{"formula": "Ruddlesden-Popper Ba2O4Zr", "sg": "I4/mmm", "case": "Ta_Zr center, on 1 of 5 sublattice sites", "xc": "LDA", "remark": "doubtful", "net spin moment of the cell [μB]": 0.000, "largest spin moment on one atom [μB]": 0.000}
{"formula": "gadolinium cuprate", "sg": "I4/mmm", "xc": "PBEsol", "lattice constant a [Å]": 3.853, "lattice constant c [Å]": 11.79, "density [g/cm³]": 8.392, "mean distance to the nearest neighbour [Å]": 2.116, "mean distance from Gd to its 4 nearest neighbours [Å]": 2.258, "measured": "a = 3.892, c = 11.878 Å (diffraction)"}
{"formula": "monoclinic wolframite-type copper(II) tungstate (001) surface", "case": "film thickness 5.0 Å", "xc": "PBEsol", "remark": "not the ground state", "net moment [μB/atom]": 0.2}
{"formula": "magnesium sesquicarbide", "sg": "C2/m", "xc": "HSE06", "shortest distance between two atoms [Å]": 1.318}
{"formula": "MoNb2S8Sn", "sg": "P3m1", "xc": "HSE12", "largest spin moment on one atom [μB]": 0.634}
{"formula": "Ca2Cl2NiO10Te4", "sg": "P-1", "case": "Bi_Te center (4-fold site), on 1 of 8 sublattice sites", "xc": "r²SCAN", "net spin moment of the cell [μB]": 3, "largest spin moment on one atom [μB]": 1.625}
{"formula": "Ge3Y2", "sg": "Immm", "case": "neutral Y_i center, calculated in a cell of 25 atoms", "xc": "MS-B86bl", "density of states within about 0.4 eV of the Fermi level [states/eV per atom]": 0.447}
{"formula": "MgFeRhPt", "sg": "F-43m", "case": "(110) surface, 6.4 Å film", "xc": "PBEsol", "density of states within about 0.2 eV of the Fermi level [states/eV per atom]": 0.661, "spin polarisation near the Fermi level [%]": -38.32, "largest spin moment on one atom [μB]": 3.208}
{"formula": "MgTaRuIr", "sg": "F-43m", "case": "(110) surface, 19.8 Å film", "xc": "PBEsol", "work function [eV]": 4.5}
{"formula": "CoPbO6At", "sg": "P312", "xc": "r2SCAN+rVV10", "mean electron mass [m_e]": 0.85}
{"formula": "NbO8Sr6", "sg": "I4/mmm", "case": "N_O center (6-fold site), on 1 of 16 sublattice sites", "xc": "r²SCAN", "lattice constant a [Å]": 7.178, "lattice constant c [Å]": 10.16, "mean distance from the doped site to its 6 nearest neighbours [Å]": 2.512, "change in volume per atom [%]": 1.289}
{"formula": "Y4CoPd", "sg": "C2/c", "case": "(001) surface, 5.1 Å film", "xc": "r²SCAN", "density of states within about 0.2 eV of the Fermi level [states/eV per atom]": 0.814}
{"formula": "WC-type molybdenum monocarbide", "case": "Mg_Mo center, on 1 of 18 sublattice sites", "xc": "SCAN+rVV10", "remark": "doubtful: it includes the strain energy of another functional's geometry", "substitution energy [eV]": 3.5}
{"formula": "BaHfWN4", "sg": "P21/m", "case": "(100) surface, 10.8 Å film", "xc": "PBEsol", "ionization energy [eV]": 4.7}
{"formula": "Be2Se3Zn (010) surface", "sg": "Cc", "case": "film thickness 16.9 Å", "xc": "HSEsol", "electron affinity [eV]": 3.1}
{"formula": "LaPd2SbP", "sg": "P4/nmm", "xc": "PET-OMat-S (machine-learned potential)", "energy of formation [eV/atom]": -1.0}